Simulation summary

1. Pd3Te (I-4, tetragonal): DFT-PBEsol average volume per atom 17 Å3/atom
2. Hf7ZrSi8 (Cm, monoclinic): DFT-PBEsol average volume per atom 17 Å3/atom
3. Na2PdH4 (I4/mmm, tetragonal): MACE-MPA-0 (machine-learned potential) average volume per atom 14 Å3/atom
4. α-As2Te3 (C2/m): r²SCAN+D3(BJ) average volume per atom 29 Å3/atom; vs experimental value: volume = 28.25 Å³/atom (diffraction)
5. SrMg5Se2S4 (C2, monoclinic): DFT-r2SCAN average volume per atom 20 Å3/atom
6. Ca2ZnO3 (Cmc21): DFT-PBEsol average volume per atom 14 Å3/atom
7. YNiZnSi2 (I-4m2, tetragonal): DFT-PBEsol average volume per atom 15 Å3/atom
8. Hf3ZrNi4Au2 (Amm2, orthorhombic): PET-OMat-S (machine-learned potential) average volume per atom 16 Å3/atom
9. Ca2MgMoO6 (Fm-3m, cubic): DFT-HSE06 average volume per atom 12 Å3/atom
10. Zr6RuSe2 (P-62m): DFT (LDA) average volume per atom 19 Å3/atom
11. Ir2Pd2CoNi3Si4 (Fmm2, orthorhombic): SevenNet-l3i5 (machine-learned potential) average volume per atom 13 Å3/atom
12. Mn5FeC2 (Pmn21): MACE-MPA-0 (machine-learned potential) average volume per atom 9 Å3/atom